Simulation summary

half-Heusler CuMgSb by r2SCAN => enthalpy of formation -0.34 eV atom⁻¹
Si: silicon with 1 B and 1 P added, and 4 Si removed, structure 5a31bc by r2SCAN => total energy change from the initial state -0.91 eV
MgIBr (P-3m1) by r2SCAN => calculated energy band gap 3.95 eV
ScGaS2 (R-3m) by HSE06+D3 => enthalpy of formation -1.45 eV atom⁻¹
Si-containing Ge(001) at +1% strain in equilibrium with a reservoir of Te at Δμ = −0.09 eV by r2SCAN => surface energy σ 0.241 J m-2, critical Δμ for surface clearing -0.914 eV, averaged surface stress -0.359 N/m, distance in chemical potential to a phase boundary 0.82 eV, ΔE_seg -0.111 eV
AcN (P63mc) by HSE06 => calculated min. direct gap 1.51 eV
Ni12TbB6 (R-3m) by r2SCAN => crystal density 8.23 g/cc, decomposition energy (negative if stable) -33 meV/atom, Fermi-level density of states 0.47 per eV per atom
PtMgLiSb (F-43m), compare: mixture by RPBE => V_0 (RPBE) 17.93 Å^3/atom, RPBE enthalpy of formation ΔH_f at 0 K -0.583 eV atom⁻¹
Mg ZIF with Br at position 2 and Cl at 4 and 5 by our DFT code (PBE-D4) => elastic stiffness under uniform volumetric strain 6.03 GPa, ε_static 2.43, largest cavity diameter (LCD) 9.39 Å
+1.5%-strained surface of H2N–Si–Si–H dimers by VASP (PBE, half hole) => nitrogen 1s binding-energy shift ΔE_B -0.09 eV, 2p core-level shift (CLS) of the left silicon atom 0.64 eV, 2p core-level shift (CLS) of the right-hand silicon atom 0.22 eV
ReMoAlO8 (P3m1) by r2SCAN => calculated energy band gap 3.52 eV
TlPO4 (Pnma) by r2SCAN => V/N 13.4 Å^3/atom; vs experimental value: TlPO4 (Cmcm): volume = 12.73 Å³/atom (diffraction)
GaN: GaN with 2 Mg, 1 O and 2 H added, and 2 Ga and 1 N removed, in charge state −1, structure 71670d by our DFT code (PBEsol) => total energy change from the initial state -2.16 eV
cubic double perovskite NbAlSr2O6 by PBEsol => V/N 11.7 Å^3/atom
Li2SiO3 (C2221) by r2SCAN => magnetization M 0.00 μB/atom
(HF)(HCl)4 by PySCF (B3LYP-D4) => cluster binding energy per molecule 15.9 kJ/mol, percentage of the interaction energy beyond two-body terms 33.4 %, BE of the weakest-bound monomer 34.9 kJ/mol
BiCdO2Br (Cmcm) by r²SCAN+rVV10 => V/N 18.9 Å^3/atom
Gd2PbI2 (P-3m1) by r²SCAN+rVV10 => enthalpy of formation -1.22 eV atom⁻¹
TiN/HfO2 (2.75 nm)/SiO2 (0.4 nm) gate stack with 1 Al and 1 Sc in the cap plane, 3 vacancies in the oxygen plane and 4 vacancies in the contact plane by our DFT code (r²SCAN) => gate-source threshold voltage 0.573 V, log10 of the gate leakage current density -8.17 A/cm², channel carrier density n_s 1.95 10¹²/cm², effective work function φ_eff 4.78 eV
LuNaO2 (Fd-3m) by r2SCAN => V/N 13.0 Å^3/atom
SiC (polytype 4H, dopant Al, dopant concentration 10^19.1/cm³, growth temp. 1800 °C, anion share 0.8) by our DFT code (r²SCAN) => log10 of the p-type carrier density in 1/cm³ 18.34, compensating charge density (log10 of the value in cm⁻³) 13.07, supersaturation of the dopant -0.930 eV
Pd2MnIn (Fm-3m) by r2SCAN => V/N 16.2 Å^3/atom
Y3BPI (P3m1) by r2SCAN => enthalpy of formation -1.05 eV atom⁻¹
Zn2SiSe4 (I-4) by r²SCAN+rVV10 => calculated energy band gap 2.29 eV